{"compound": "ScCaAgF6", "space_group": "P3", "method": "vdW-DF2", "cell volume per atom [Å³ per atom]": 12.7}
{"compound": "GaZnCa2", "space_group": "Fm-3m", "method": "PET-OMat-S (machine-learned potential)", "formation enthalpy [eV per atom]": -0.36}
{"compound": "SnSiGe2", "space_group": "P-4m2", "system": "at 2 GPa", "method": "r2SCAN", "a-axis length [Å]": 4.072, "c [Å]": 5.804, "density [g cm⁻³]": 5.039, "average nearest-neighbor distance [Å]": 2.461, "shortest Ge nearest-neighbour distance [Å]": 2.420, "d_max from Ge to its first coordination shell [Å]": 2.586}
{"compound": "In2Al3Sb5", "space_group": "I-4m2", "method": "PBEsol", "electron band mass [m₀]": 0.05}
{"compound": "LaScAg2F8", "space_group": "I4/mmm", "method": "MS1", "cell volume per atom [Å³ per atom]": 14.6}
{"compound": "HfZn3Mg3O8", "space_group": "C2/m", "method": "r2SCAN+D3(BJ)", "remark": "doubtful", "hole effective mass (harmonic mean over directions) [m₀]": 0.857}
{"compound": "VTi3CN3", "space_group": "Pmm2", "method": "PBEsol", "bulk modulus K [GPa]": 302}
{"compound": "TlRb2CsCl4", "space_group": "P2/m", "method": "AK13", "mean high-frequency relative permittivity": 2.296, "directionally averaged long-wavelength refractive index": 1.515}
{"compound": "AuRhIr2Ba2B4", "space_group": "C222", "method": "vdW-DF3-opt2", "electronic density of states near the Fermi level (within about 0.2 eV) [states/eV per atom]": 0.355}
{"compound": "SnCuO2", "space_group": "P63/mmc", "method": "PBEsol", "net magnetization [μ_B/atom]": 0.28}
{"compound": "BiLaO4", "space_group": "I41/a", "method": "PBEsol", "remark": "doubtful: the cell is unstable against strain in DFT", "second-order elastic constant C11 [GPa]": 176.7, "second-order elastic constant C12 [GPa]": 121.9, "second-order elastic constant C13 [GPa]": 67.26, "second-order elastic constant C33 [GPa]": 156.5, "second-order elastic constant C44 [GPa]": 21.05}
{"compound": "Nb2HfC2", "space_group": "R-3m", "method": "rVV10", "remark": "doubtful: it includes the strain energy of another functional's geometry", "formation enthalpy [eV per atom]": -0.67}
{"compound": "Ga2Cu2CaLa", "space_group": "P-3m1", "method": "PET-OMAD-S (machine-learned potential)", "remark": "doubtful: it relaxed to a cell whose proportions differ from the given one's by over 8%", "cell volume per atom [Å³ per atom]": 20.3}
{"compound": "γ-CuTi-type AgTi", "system": "[100]–[001] shear strain: +3.6%", "method": "EAM (force field)", "remark": "without LO-TO splitting", "highest-frequency Γ mode without LO–TO splitting [cm-1]": 261}
{"compound": "MgPdF6", "space_group": "Fm-3m", "method": "HLE17", "electron band mass [m₀]": 1.34}
{"compound": "Mg3BaO4", "space_group": "Pm-3m", "method": "HSE06", "formation enthalpy [eV per atom]": -2.05}
{"compound": "PdTl2F6", "space_group": "Fm-3m", "method": "PBEsol", "cell volume per atom [Å³ per atom]": 17.2}
{"compound": "Ag2La2O5", "space_group": "C2/m", "system": "(100) plane strained biaxially by -4.5%, remaining dimensions unchanged", "method": "PBEsol", "electronic density of states near the Fermi level (within about 0.2 eV) [states/eV per atom]": 0.261, "E(ε) − E(0) [meV atom⁻¹]": 70.27, "average in-plane stress (σ_xx + σ_yy)/2 (tensile > 0) [GPa]": -18.73}
{"compound": "CuCo5", "space_group": "P-62m", "method": "r2SCAN", "polycrystalline shear wave velocity [km/s]": 3.043, "θ_D from the mean sound velocity [K]": 459.5}
{"compound": "Ca2Zr2PbGeO10", "space_group": "P1", "method": "r2SCAN", "electron band mass [m₀]": 0.83}
{"compound": "Fr4ClBr3", "space_group": "Pm-3m", "method": "PBEsol", "cell volume per atom [Å³ per atom]": 48.1}
{"compound": "Al3InP3Sb", "space_group": "Pmm2", "method": "LDA", "remark": "without LO-TO splitting", "highest-frequency Γ mode without LO–TO splitting [cm-1]": 424}
{"compound": "Zn3InAu2", "space_group": "P-4m2", "method": "MS2", "cell volume per atom [Å³ per atom]": 19.1}
{"compound": "thortveitite-type In2Ge2O7", "space_group": "C2/m", "method": "SevenNet-l3i5 (machine-learned potential)", "cell volume per atom [Å³ per atom]": 13.5, "experimental value": "volume 12.54 Å³/atom (diffraction)"}
{"compound": "AlIn3PAs3", "space_group": "Cm", "method": "PBEsol", "calculated smallest valence-to-conduction band gap at the same k-point [eV]": 0.267}
{"compound": "AuK4RbSb2", "space_group": "R-3m", "method": "HSE06", "calculated smallest valence-to-conduction band gap at the same k-point [eV]": 1.678}
{"compound": "AuAgK2Cs2Sb2", "space_group": "P-1", "method": "rev-vdW-DF2", "electron band mass [m₀]": 0.34}
{"compound": "Hf2CSe", "space_group": "R-3m", "method": "HSE06", "electronic density of states near the Fermi level (within about 0.2 eV) [states/eV per atom]": 0.269, "average Fermi velocity [10⁵ m/s]": 3.666}
{"compound": "InB4NAs4", "space_group": "R3m", "method": "r2SCAN", "density [g cm⁻³]": 5.521, "average nearest-neighbor distance [Å]": 1.974, "a-axis length [Å]": 3.414, "c [Å]": 42.16, "average distance from the B site to the atoms in its nearest-neighbour shell [Å]": 2.041}
{"compound": "B2NP", "space_group": "P-4m2", "system": "(001) biaxial strain, ε = -2%", "method": "r2SCAN", "E(ε) − E(0) [meV atom⁻¹]": 11.96, "average in-plane stress (σ_xx + σ_yy)/2 (tensile > 0) [GPa]": -11.05}
{"compound": "Rb2SnBrI3", "space_group": "Immm", "system": "on the lattice of Cs2SnBrI3", "method": "PBEsol", "remark": "doubtful", "mean high-frequency relative permittivity": 5.663, "directionally averaged long-wavelength refractive index": 2.380}
{"compound": "K2NiF4-type ZnRb2F4", "space_group": "I4/mmm", "method": "r2SCAN", "remark": "without LO-TO splitting", "highest-frequency Γ mode without LO–TO splitting [cm-1]": 371}